Calculated properties

[DFT (PBE)] Mn4Pt3Sb4 (P-43m): formation energy = -0.20 eV per atom
[r2SCAN+U] LiMgVF7 (C2221): volume = 11.0 Å³ per atom
[r2SCAN meta-GGA] Tl3VS4 (P-43m), spin-paired calculation: formation energy = -0.66 eV per atom
[r2SCAN+rVV10] BaVN2I (C2221): density = 5.08 g/cm³, cohesive energy = 5.01 eV/atom
[r2SCAN+rVV10] VOF (Pca21): formation energy = -2.98 eV per atom
[r2SCAN+U] FeNbI6 (C2): net magnetic moment = 0.38 μB per atom
[r2SCAN+rVV10] K3Ti3I14 (P-1): formation energy = -1.07 eV per atom
[r2SCAN+rVV10] NaTl3(SeO3)2 (P-3m1): density = 6.76 g/cm³, cohesive energy = 3.64 eV/atom
[r2SCAN+rVV10] PtAg3 (R-3m): volume = 16.2 Å³ per atom
[HSE06, on r2SCAN's cells] NaTl2IrF6 (Fm-3m): HSE06 gap's slope with pressure = 38.4 meV per GPa
[r2SCAN meta-GGA] Fe2Co2Zn (R-3m): largest atomic moment = 2.87 μB, magnetisation = 1.77 T, size of the spin polarisation at Fermi level = 40 %, lead of parallel spins over the best other order = 161.2 meV per magnetic atom
[DFT (PBE)] calcite-type VBO3 (R-3c): net magnetic moment = 0.40 μB per atom [experiment: net moment = 0.362 μB/atom (from static magnetisation)]
[r2SCAN+U] Cs7Na5Ce4F24 (Cm) (remark: the magnetic order is undecided): largest atomic moment = 0.93 μB, magnetisation = 0.06 T, lead of parallel spins over the best other order = 0.0 meV per magnetic atom
[r2SCAN meta-GGA] AlBN2 (P21/c): density = 2.84 g/cm³, energy above competing phases = 160 meV/atom, cohesive energy = 6.18 eV/atom
[r2SCAN+U] Li11Co6O16(O2) (P1) (remark: the magnetic order is undecided): largest atomic moment = 0.92 μB, magnetisation = 0.00 T
[r2SCAN+D4] GaCl3 (C2/m): formation energy = -1.35 eV per atom [experiment: formation enthalpy = -525 kJ/mol, or -1.36 eV/atom (298 K, thermochemical tables)]
[DFT (PBE)] LuIr3Be2 (P6/mmm): volume = 14.4 Å³ per atom
[DFT (PBE)] SrGeN2 (P21/c): calculated band gap = 2.48 eV
[r2SCAN+rVV10] Mg2OF2 (P-3m1): net magnetic moment = 0.00 μB per atom
[r2SCAN+rVV10] SeO2 (Ama2), spin-paired calculation: calculated least direct gap = 3.83 eV
[r2SCAN meta-GGA] Li3NiCu5Ge3 (P3m1): calculated band gap = 0.00 eV
[r2SCAN+rVV10] ReCl4 (C2): net magnetic moment = 0.00 μB per atom
[r2SCAN meta-GGA] Na3Fe4As4 (P4mm): density = 4.44 g/cm³, energy above competing phases = 24 meV/atom, cohesive energy = 3.37 eV/atom, states at Fermi level = 0.31 per eV per atom
[r2SCAN meta-GGA] Cr3W2O15 (C2): net magnetic moment = 0.00 μB per atom